Computed values

compound  symmetry  case  expt.  functional  remark  result
Mn5Au  Cmmm  -  -  DFT-PBEsol  -  mean atomic volume 12.1 Å3/atom
Ge₃S₄Zn  R3̄m  -  -  DFT-r2SCAN  -  formation energy per atom -0.28 eV atom⁻¹
Cs3NbO2S2  Imm2  -  -  DFT-PBEsol  -  formation energy per atom -1.76 eV atom⁻¹
PdPtSi₂  P4mm  uniaxial [100] strain of +1%  -  SOGGA  -  D(E) averaged from about 0.2 eV below to about 0.2 eV above EF 0.186 states/eV per atom; mean carrier speed at the Fermi energy 7.357 10⁵ m/s; strain energy 0.458 meV atom⁻¹; uniaxial stress σ (positive in tension) 1.005 GPa
Cu₃LaO₄  Pm3̄n  -  -  MACE-MPA-0 (machine-learned potential)  -  lowest optical-branch frequency at the BZ center (negative for an imaginary mode) 117.6 cm⁻¹
SrTaBiO6  P312  -  -  BLYP  -  me* 0.49 mₑ
ThCr2Si2-type As₂BaRh₂  I4/mmm  -  -  DFT-PBEsol  -  formation energy per atom -0.84 eV atom⁻¹
Fe₃HfSb₂Ti  Cm  Cm-ordered  -  DFT-PBEsol  -  formation energy per atom -0.45 eV atom⁻¹
BaSrMgLaTe4  P2/m  -  -  MS0  doubtful: it includes the strain energy of another functional's geometry  formation energy per atom -1.52 eV atom⁻¹
BiO₃Sr  C2/m  -  -  DFT-r2SCAN  -  energy at which optical absorption first reaches 10 per micrometre 1.390 eV; reflectance (589 nm) 11.33 %; n at 589 nm 1.481; extinction coefficient at 589 nm 0.725; n at 193 nm 2.092; extinction coefficient at 193 nm 1.326
CoCu₁₅  P6̄m2  -  -  DFT-PBEsol  -  formation energy per atom 0.06 eV atom⁻¹
Cr₇Ge  Pm3̄  -  -  mBEEF  -  D(E) averaged from about 0.2 eV below to about 0.2 eV above EF 0.763 states/eV per atom
Al₄BrClI₂Te₄  P1  -  -  r2SCAN+D3(BJ)  -  theoretical lowest direct bandgap 2.389 eV
B₁₂Ti  Fm3̄m  -  -  DFT-HSE06  -  theoretical VBM–CBM gap 0.00 eV
AuMn₅Pt₄  P4/mmm  -  -  DFT-r2SCAN  not the ground state; doubtful  DOS spin polarization near EF -15.25 %
Cr₃Mn₂Mo₂Ru  Pmmm  at p = 3 GPa  -  PBEsol+DMFT  -  largest persistent d-electron local moment in the paramagnet 2.732 μ_B; largest instantaneous d-electron local moment 3.132 μ_B
Al₄LaPd₅  P4/mmm  -  -  HSE03  -  mean atomic volume 16.0 Å3/atom
HfPdNiAl  F-43m  -  -  DFT-HSE06  -  theoretical VBM–CBM gap 0.00 eV
N₄NbTiV₂  P4/mmm  (110)-plane biaxial strain: +2%  -  MVS  -  D(E) averaged from about 0.2 eV below to about 0.2 eV above EF 0.707 states/eV per atom
BaCoO2  Cmme  +1.5% biaxial strain in the (010) plane  unstrained BaCoO2 (P3121): volume = 16.62 Å³/atom (diffraction)  DFT-PBEsol  -  mean atomic volume 14.4 Å3/atom
InAl5P2As4  Cm  on the lattice of InAl5P2Sb4  -  evGW@r2SCAN  -  theoretical lowest direct bandgap 1.493 eV
MgNZr₂  C2/m  -  -  DFT-r2SCAN  -  mean atomic volume 18.0 Å3/atom
A15 AuZr₃  -  (111)-plane biaxial strain: +1.5%  -  OFR2  -  D(E) averaged from about 0.2 eV below to about 0.2 eV above EF 1.041 states/eV per atom
ordered Si₀.₅Ge₀.₅S₂  C2  -  -  CAM-B3LYP  doubtful: it includes the strain energy of another functional's geometry  ΔE vs. I4̄ order 2.969 meV atom⁻¹
N₅Ta₃  Cmcm  uniaxial [001] strain of +3%  -  DFT-HSE06  -  theoretical VBM–CBM gap 2.15 eV
Cr6IrRh  Pm-3  -  -  PET-OMat-S (machine-learned potential)  -  aggregate compressional wave velocity VP 5.866 km s⁻¹; transverse acoustic velocity vT in polycrystalline form 2.989 km s⁻¹; Debye temperature derived from elastic moduli 429.7 K
C10H6B2F4N4  C2/m  at 4 GPa  -  r2SCAN+rVV10  doubtful  directionally averaged hole effective mass (harmonic mean) 4.139 mₑ
In₂Rh₂Sn  P3̄m1  -  -  HISS  -  lowest optical-branch frequency at the BZ center (negative for an imaginary mode) 117.3 cm⁻¹
CoMn₂Si₃  Cmmm  -  -  TASK  not the ground state  net magnetic moment μ 0.92 μB/atom
ZrPtNi3Pd  Cm  Cm order with 42% unlike pairs  -  DFT-PBEsol  -  D(E) averaged from about 0.4 eV below to about 0.4 eV above EF 1.060 states/eV per atom; ΔE vs. R3m order -5.444 meV atom⁻¹
In5Al3P4Sb4  R3m  -0.8% biaxial strain in the (0001) plane  -  DFT-r2SCAN  -  out-of-plane strain normal to (0001) 0.439 %
InSe₃Y  R3m  -  -  r2SCAN+D3(BJ)  -  lattice parameter a 4.138 Å; c lattice constant 28.94 Å; density 5.113 g/cm^3; average nearest-neighbor distance 2.652 Å